Compound	Symmetry	Theory	Result	observed
BiIn3S6	P21/m	r2SCAN+rVV10	density 5.37 g/cm³; energy above competing phases 25 meV/atom; cohesive energy 3.57 eV/atom	-
Mo₂SSe₃	#156	HSE06	theoretical band gap 1.22 eV	-
FeVO4	Cmcm	r2SCAN+U	bulk modulus 101 GPa	FeVO4 (P2/c): bulk modulus = 174 GPa (high-pressure powder XRD)
BiTb₅Te₅	#12	r2SCAN+rVV10	energy of formation -1.58 eV per atom	-